- Eu1 O3 Ti1 (Pm-3m): rev-vdW-DF2 volume per atom 12 A^3/atom; vs measured: volume = 11.91 Å³/atom (diffraction)
- pyrochlore La₂Hf₂O₇ (Fd-3m): r2SCAN+D3 volume per atom 14 A^3/atom
- elpasolite Cs₂AgBiCl₆: vdW-DF3-opt2 volume per atom 31 A^3/atom; vs measured: volume = 31.43 Å³/atom (293 K, diffraction)
- Na5Al3F14 (P4/mnc): LAK volume per atom 11 A^3/atom; vs measured: volume = 11.63 Å³/atom (diffraction)
- langasite-type Sr₃Ga₃TaSi₂O₁₄: r2SCAN+D3 volume per atom 13 A^3/atom; vs measured: volume = 13.15 Å³/atom (diffraction)
- In1 Na1 O2 (R-3m): vdW-DF3-opt2 volume per atom 12 A^3/atom
- S3 Ta1 Tl1 (Pnma): GGA-PBE volume per atom 25 A^3/atom; vs measured: volume = 22.97 Å³/atom (diffraction)
- H9 K2 Re1 (P-62m): BEEF-vdW volume per atom 13 A^3/atom; vs measured: volume = 12.30 Å³/atom (diffraction)